Calculated properties

Calculations on rhombohedral GeSiC2 (R3m) with SCAN yield a computed electronic band gap of 0.6 eV.
Calculations on Ba2NiWO6 (Fm-3m) with PBEsol0 yield a computed electronic band gap of 4.8 eV. Experiment gives it a band gap of 3.2 eV (powder, UV-visible diffuse reflectance).
With PBE, we obtain for the (100) surface of ZrTiGe2Si2 (C2) (8.8 Å film) a computed electronic band gap of 0.0 eV.
With LDA, we obtain for rhombohedral AuMg5 (R32) a computed electronic band gap of 0.0 eV.
Calculations on the (11-20) face of delta′-NbN (d_slab = 10.4 Å) with PBE yield a computed electronic band gap of 0.0 eV. Experimentally, bulk NbN (phase not stated) has a band gap of 0 eV (a metal, no gap).
Calculations on the (1 0 0) face of monoclinic AlGaYN3 (P2_1) (d_slab = 10.2 Å) with HSE06@PBE yield a computed electronic band gap of 2.9 eV.
Calculations on WRuO4 (Cmmm) with RPBE yield a computed electronic band gap of 0.0 eV.
Calculations on the (1 1 0) face of beta-Li3Sb (d_slab = 4.6 Å) with HSEsol yield a computed electronic band gap of 1.1 eV. In experiments on bulk Li3Sb (β, Fm-3m), the band gap is 1.25 eV.
With HSE06@PBE, we obtain for orthorhombic GaAlNa2F8 (Amm2) a computed electronic band gap of 8.1 eV.
With PBE, we obtain for the (11-20) face of trigonal WRuN2 (P3m1) (d_slab = 5.6 Å) a computed electronic band gap of 0.0 eV.
Calculations on the (0001) face of hexagonal BiNa3 (P6_3/mmc) (d_slab = 11.2 Å) with HSE06 yield a computed electronic band gap of 0.0 eV. When BiNa3 (6-layer polytype, P63/mmc) is measured, the band gap is 0.07 eV (film, 4 layers, 4.5 K, scanning tunnelling spectroscopy).
Calculations on TaNb3O10 (Pm) with HSE06@PBE yield a computed electronic band gap of 4.5 eV.